First-principles data

Measurements on MoCl4 (phase not stated) find a density of 3.192 g/cm³. With r2SCAN+U+rVV10, we obtain for molybdenum tetrachloride [P2/c] a ρ of 3.14 g/cm3 and a decomposition energy (negative if stable) of 2 meV/atom.
Calculations on TiRbF4 [Cmcm] with r²SCAN yield a volume per atom of 16.9 Å³ per atom.
Calculations on KTcO(PO4) [P4122] with r²SCAN yield a ρ of 3.61 g/cm3, a decomposition energy (negative if stable) of 22 meV/atom and a cohesive energy E<sub>c</sub> of 5.26 eV atom⁻¹.
Calculations on NbFeSi [Pnma] (non-spin-polarized) with r²SCAN yield a ΔH<sub>f</sub> of -0.48 eV atom⁻¹.
Experiment gives CoCl2 (R-3m) an optical gap of 3.35 eV (single crystal, charge-transfer absorption edge). Calculations on cobalt(II) chloride [Pa-3] with r2SCAN+rVV10 yield a theoretical band gap of 1.35 eV.
With r2SCAN+rVV10, we obtain for silver cadmium iodide [R3m] (non-spin-polarized) a volume per atom of 35.0 Å³ per atom.
Calculations on scheelite SrWO4 [I41/a] with DD-r2SCANH with spin-orbit coupling yield a theoretical band gap of 7.71 eV.
Calculations on Fe<sub>2</sub>OCl<sub>4</sub> [Cmc2<sub>1</sub>] with PBE+U yield a volume per atom of 29.1 Å³ per atom.
Calculations on BaVHO<sub>2</sub> [P4/mmm] with r2SCAN fit to orders, Monte Carlo yield a T_N from exchange constants fitted to spin-configuration energies of 400 K.
Measurements on ZrO2 (Fm-3m) find a volume of 10.99 Å³/atom (diffraction). With HSE, we obtain for c-zirconium dioxide a volume per atom of 10.9 Å³ per atom.
Calculations on LiNdO<sub>2</sub> [Pmmn] with HSE (remark: 4f levels left out) yield a theoretical band gap of 3.66 eV.
Calculations on CdV<sub>2</sub>O<sub>2</sub>Cl<sub>4</sub> [P2<sub>1</sub>/c] with r2SCAN+rVV10 yield a ρ of 3.66 g/cm3, a decomposition energy (negative if stable) of 7 meV/atom and a cohesive energy E<sub>c</sub> of 4.44 eV atom⁻¹.
Calculations on BeMnAl<sub>2</sub>O<sub>6</sub> [P2<sub>1</sub>] with r2SCAN+U yield a compression modulus of 232 GPa.
With r²SCAN, we obtain for KCuCr<sub>2</sub>S<sub>4</sub> [C2] a ΔH<sub>f</sub> of -0.99 eV atom⁻¹.
With r²SCAN, we obtain for Y2Co2H9 [C2/m] a volume per atom of 8.4 Å³ per atom.
With r²SCAN, we obtain for KCr3S5 [P21/m] a ρ of 3.39 g/cm3, a decomposition energy (negative if stable) of 16 meV/atom and a cohesive energy E<sub>c</sub> of 4.06 eV atom⁻¹.
Calculations on SrCaPb [Pnma] with GLLB-SC yield a theoretical E<sub>g</sub>,dir − E<sub>g</sub> (GLLB-SC) of 0.00 eV.
Calculations on KGdGeS<sub>4</sub> [P2<sub>1</sub>] with r2SCAN+rVV10 yield a volume per atom of 25.1 Å³ per atom.
With r²SCAN, we obtain for Mg<sub>2</sub>CuAl<sub>3</sub> [P6<sub>3</sub>/mmc] a volume per atom of 16.8 Å³ per atom.
With r²SCAN, we obtain for MgBe2O3 [Cmc21] a magnetic moment per atom of 0.00 Bohr magnetons per atom.
With r²SCAN, we obtain for CaIr<sub>2</sub>As<sub>2</sub> [P3<sub>2</sub>21] a theoretical minimum direct energy gap of 0.43 eV.
Calculations on V3CoB2 [Amm2] with GGA-PBE yield a magnetic moment per atom of 0.07 Bohr magnetons per atom.
With r2SCAN+rVV10, we obtain for Y<sub>2</sub>OCl<sub>4</sub> [P2<sub>1</sub>/m] a volume per atom of 21.1 Å³ per atom.
Calculations on K2Cr3As3 [Amm2] (no spin) with r²SCAN yield a ρ of 4.29 g/cm3, a cohesive energy E<sub>c</sub> of 2.89 eV atom⁻¹ and a Fermi-level density of states of 0.44 per eV per atom.
With DD-r2SCANH with spin-orbit coupling, we obtain for sodium yttrium oxide [C2/c] a theoretical band gap of 7.47 eV.
Calculations on Cs<sub>2</sub>CuVS<sub>4</sub> [Fddd] (gap: HSE06) with the Bethe-Salpeter equation (on r2SCAN's bands) yield a Bethe-Salpeter binding energy E<sub>b</sub> of the first singlet exciton of 1.182 eV and an E(S<sub>1</sub>) − E(T<sub>1</sub>) of 115.3 meV.
Calculations on FeCuAl2 [Fm-3m] with r²SCAN yield a volume per atom of 12.6 Å³ per atom.
With r2SCAN+U, we obtain for BiFeIrO<sub>6</sub> [P312] a ρ of 8.11 g/cm3 and a Fermi-level density of states of 0.038 per eV per atom.
Calculations on sinoite (disilicon dinitride oxide) with GGA-PBE yield a magnetic moment per atom of 0.00 Bohr magnetons per atom.
With GGA-PBE, we obtain for Dy<sub>3</sub>NiPd<sub>2</sub>Sn<sub>3</sub> [P-62m] a ΔH<sub>f</sub> of -0.86 eV atom⁻¹.
With r²SCAN, we obtain for K2MnWO6 [Fm-3m] a ρ of 6.06 g/cm3 and a cohesive energy E<sub>c</sub> of 5.16 eV atom⁻¹.
With r2SCAN+U, we obtain for RbCoFe<sub>3</sub>O<sub>7</sub> [P3] a volume per atom of 13.2 Å³ per atom.